Computed values

[MACE-MPA-0 (machine-learned potential)] Ga2AlN3 (P3m1, #156): mean atomic volume = 11 Å3/atom
[DFT (PBEsol)] MoRuCo2 (P4/mmm, #123): mean atomic volume = 12 Å3/atom
[MS2] cristobalite-type BAsO4 (I-4), at 6 GPa: mean atomic volume = 10 Å3/atom [observed: BAsO4 (I-4) at ambient pressure: volume 11.26 Å³/atom (diffraction)]
[DFT (PBEsol)] hexagonal close-packed Al: mean atomic volume = 16 Å3/atom [observed: Al (Fm-3m): volume 16.41 Å³/atom (diffraction)]
[DFT-LDA] KLi3F4 (Pm-3m, #221): mean atomic volume = 12 Å3/atom
[non-SCC DFTB (tight binding)] BN (F-43m), at 8 GPa: mean atomic volume = 6 Å3/atom [observed: BN (F-43m) at ambient pressure: volume 5.91 Å³/atom (diffraction)]
[DFT-LDA] ScAg2Al (Fm-3m, #225): mean atomic volume = 17 Å3/atom [observed: volume 17.68 Å³/atom (diffraction)]
[DFT (PBEsol)] fcc K: mean atomic volume = 71 Å3/atom [observed: K (Im-3m): volume 71.77 Å³/atom (66 K, diffraction)]
[MACE-MPA-0 (machine-learned potential)] Ag3Sn (Pm-3m, #221): mean atomic volume = 20 Å3/atom [observed: Ag3Sn (Pmmn): volume 18.49 Å³/atom (diffraction)]
[PET-OMat-S (machine-learned potential)] Ti2WRu3 (P4/mmm, #123): mean atomic volume = 15 Å3/atom
[RPBE] Li3As (P6_3/mmc, #194): mean atomic volume = 17 Å3/atom [observed: volume 16.27 Å³/atom (diffraction)]
[PET-MAD-S 1.6 (machine-learned potential)] InN, +1.2% strain applied along the [11-20] axis: mean atomic volume = 16 Å3/atom [observed: unstrained InN (P63mc): volume 15.39 Å³/atom (diffraction)]
[DFT (PBE)] body-centered cubic Li: mean atomic volume = 20 Å3/atom [observed: volume 21.61 Å³/atom (293 K, diffraction)]
[r2SCAN meta-GGA] Nb2VN3 (P-6m2, #187): mean atomic volume = 10 Å3/atom
[PET-OMAD-S (machine-learned potential)] LaAlSi (P-6m2): mean atomic volume = 22 Å3/atom
[r2SCAN meta-GGA] Au2S (Pn-3m), +2% biaxial strain in the (001) plane: mean atomic volume = 25 Å3/atom [observed: unstrained Au2S (Pn-3m): volume 21.09 Å³/atom (diffraction)]